First-principles data

Calculations on Sr6SnO8 [#225] with TPSS yield a heat of formation of -2.63 eV per atom.
With BEEF-vdW, we obtain for Ni2AgAl4 [#160] an electronic DOS in a window of about ±0.2 eV centered on the Fermi energy of 0.447 states/eV per atom.
Calculations on Ba2LaTaO6 [C2/m] with r²SCAN yield a cell volume per atom of 16.2 A^3/atom.
Calculations on Pt2Ag5Au5 [Pmmm] (+2% uniaxial strain along [010]) with EAM (force field) yield a strain energy per atom of 1.185 meV/atom and an axial stress under uniaxial loading (tensile positive) of 1.159 GPa.
With r²SCAN+D3(BJ), we obtain for Cs2UO4 [#139] ((001) plane strained biaxially by +2.25%, remaining dimensions unchanged) a strain energy per atom of 10.44 meV/atom and an average in-plane normal stress (+ tensile, − compressive) of 3.414 GPa.
With r²SCAN, we obtain for MnZn3Te4 [#160] (↑↑ spin arrangement) a cell volume per atom of 29.1 A^3/atom.
Calculations on Sn4SiCGe4 [#1] ((001) in-plane biaxial strain of +1%) with GFN1-xTB (tight binding) yield a strain energy per atom of 1.663 meV/atom and an average in-plane normal stress (+ tensile, − compressive) of 1.154 GPa.
Calculations on Ba2Cu2Cd2Te5 [#12] with GAM yield a heat of formation of -0.60 eV per atom.
Calculations on AgCuBr6 [#149] with vdW-DF2 yield a cell volume per atom of 28.7 A^3/atom.
When unstrained Ca3SiO (Pnma) is measured, the band gap is 0.87 eV (powder, diffuse reflectance). Calculations on orthorhombic inverse perovskite Ca3SiO [#62] (-2.25% uniaxial deformation along [100]) with HSE yield a theoretical minimum vertical band gap of 0.584 eV, a strain energy per atom of 4.429 meV/atom and an axial stress under uniaxial loading (tensile positive) of -2.953 GPa.
With r²SCAN, we obtain for HfAg [#129] ([100], [001] shear strain component = +2.25%) an electronic DOS in a window of about ±0.2 eV centered on the Fermi energy of 0.518 states/eV per atom, an average electron speed at the Fermi level of 4.766 10⁵ m/s, a strain energy per atom of 2.310 meV/atom and a shearing stress of 1.703 GPa.
With GGA-PBEsol, we obtain for CsSbTe2 [#160] a volumetric mass density of 5.538 g cm⁻³, a mean nearest-neighbour distance of 3.248 angstrom, a unit-cell edge length a of 4.474 angstrom, a c-axis length of 26.46 angstrom and a mean distance between the cesium site and the 6 closest atoms of 3.758 angstrom.
With r²SCAN, we obtain for Li2SnF6 [P321] (+1% biaxial strain in the (10-10) plane) a c-axis length of 4.682 angstrom, a volumetric mass density of 3.982 g cm⁻³, a mean nearest-neighbour distance of 1.963 angstrom, a minimum first-shell coordination distance d_min of Sn of 1.969 angstrom, a largest Sn–ligand distance in the first coordination shell of 1.978 angstrom and an out-of-plane strain normal to (10-10) of -0.736 %.
With HSE, we obtain for Cd6S2Se3Te [#8] a cell volume per atom of 28.8 A^3/atom.
Calculations on C15 NbCo2 [Fd-3m] (-3.6% uniaxial strain along [111]) with r²SCAN yield an axial stress under uniaxial loading (tensile positive) of -14.53 GPa.
Calculations on CdSnSTe [#123] (under an applied pressure of 2 GPa) with DFT-LDA yield an electronic DOS in a window of about ±0.2 eV centered on the Fermi energy of 0.176 states/eV per atom and an average electron speed at the Fermi level of 7.699 10⁵ m/s.
Calculations on Pb4SnSe2Te3 [#160] (under an applied pressure of 1 GPa) with GGA-PBEsol yield a theoretical minimum vertical band gap of 0.245 eV.
With HSE06+D3, we obtain for CS2 [Pnma] (at 1 GPa) a lowest q = 0 optical phonon frequency ν_opt (minus sign if imaginary) of 28.47 cm-1.
Calculations on Pt4NiCu5 [#123] with vdW-DF-cx yield a theoretical electronic band gap of 0.00 eV.
With GGA-PBEsol, we obtain for Co2ZnSn4 [#166] a lowest q = 0 optical phonon frequency ν_opt (minus sign if imaginary) of 72.68 cm-1.
Calculations on C5H4N2O3Se2 [#2] with mTASK yield a theoretical electronic band gap of 3.05 eV.
Calculations on BeAg2GeO4 [#82] with GGA-PBEsol yield an arithmetic mean of the Voigt and Reuss shear moduli of 20.98 GPa, a Young's modulus (Voigt–Reuss–Hill average) of 59.73 GPa, an elastic stiffness constant C11 of 179.3 GPa, an elastic stiffness constant C12 of 123.5 GPa and an elastic stiffness constant C13 of 110.8 GPa.
Calculations on LiCd2InSe4 [#121] ((001) in-plane biaxial strain of -1.5%) with r²SCAN yield a directionally averaged hole effective mass (harmonic mean) of 0.371 m₀, a strain energy per atom of 1.606 meV/atom and an average in-plane normal stress (+ tensile, − compressive) of -0.606 GPa.
Calculations on PdPtNi2Si4 [P1] (P1 order with 67% unlike pairs) with LAK yield an electronic DOS in a window of about ±0.4 eV centered on the Fermi energy of 0.293 states/eV per atom.